Calculated properties

DFT (LDA) predicts that 1T'-MoTe$_2$ has a density of states within about 0.4 eV of the Fermi level of 0.364 states/eV per atom.
HSE06@PBE predicts that CdGeP$_2$ chalcopyrite (110) (10.1 Å film) has an ionization energy of 5.79 eV.
r2SCAN+D3(BJ) gives beta-Ag$_2$Te (001) (7.7 Å film) an electron affinity of 3.91 eV.
DFT-PBE gives ordered PtGe$_{0.5}$Si$_{0.5}$ (010) (Pmc2$_1$) (6.1 Å film) a surface energy of 1.58 J/m².
DFT (LDA) gives a neutral Ti vacancy in TiS3 (P21/m) (under -1% of biaxial strain in the (001) plane, 32-atom cell, Ti-rich) (remark: doubtful: it includes the strain energy of another functional's geometry) a formation energy of 6.89 eV.
DFT-PBEsol gives fluorine substituting for oxygen (site 3 of 5) in TiO$_2$ (C2) (1 in 16) a substitution energy of 0.83 eV.
SevenNet-l3i5 (machine-learned potential) predicts that Sr$_3$HfTi$_2$O$_9$ (P$\bar{3}$m1) has an elastic constant C44 of 101.4 GPa, a highest zone-centre vibration of the computed cell of 826.5 cm⁻¹, a Poisson's ratio (Hill average) of 0.255, a longitudinal speed of sound in a polycrystal of 7.034 km/s, a transverse speed of sound in a polycrystal of 4.032 km/s and an elastic Debye temperature of 568.7 K.
r2SCAN+SOC gives neutral interstitial carbon in Zr$_2$Al (I4/mcm) (24-atom cell, Al-rich) (remark: doubtful: it includes the strain energy of another functional's geometry) a formation energy of -0.55 eV.
HSE06@PBE predicts that Zn substituting for B in LiBO2 (I-42d) (12.5% Zn) has a calculated widest gap near the Fermi level of 7.351 eV, a calculated gap between filled and empty levels of 0.762 eV, a net spin moment of the cell of 1 μB and a largest spin moment on one atom of 0.120 μB. When undoped LiBO2 (P21/c) is measured, the optical gap is 7.56 eV (vacuum-UV transmission cutoff).
SevenNet-0+D3(BJ) (machine-learned potential) gives a neutral oxygen vacancy in rutile GeO$_2$ (24-atom cell, Ge-rich) a formation energy of 2.42 eV.
DFT-PBE predicts that the (11-20) surface of RuCoAl4 (R-3m) (6.1 Å film) has a surface energy of 1.47 J/m².
DFT-PBEsol gives ordered AuBr$_{0.25}$Cl$_{0.75}$ (Imm2) a formation energy of -0.18 eV per atom.
rSCAN predicts that a 2D slab of Bi$_6$Te$_6$Se$_2$S has an electron affinity of 4.61 eV.
LAK gives molybdenum substituting for hafnium in Al$_4$Hf$_2$C$_5$ (C2/m) (1 in 6) a density of states within about 0.4 eV of the Fermi level of 0.176 states/eV per atom.
DFT-PBEsol predicts that magnesium substituting for silicon (site 1 of 6) in ordered Si$_{0.5}$Sn$_{0.5}$ (P3m1) (5.56% Mg) has a lattice constant a of 4.204 Å, a lattice constant c of 21.28 Å, a mean distance from the doped site to its 4 nearest neighbours of 2.657 Å and a change in volume per atom of 1.388 %.
MACE-MPA-0 (machine-learned potential) gives bromine substituting for selenium in stannite-type Cu$_2$ZnSnSe$_4$ (1 in 16) a substitution energy of 0.10 eV.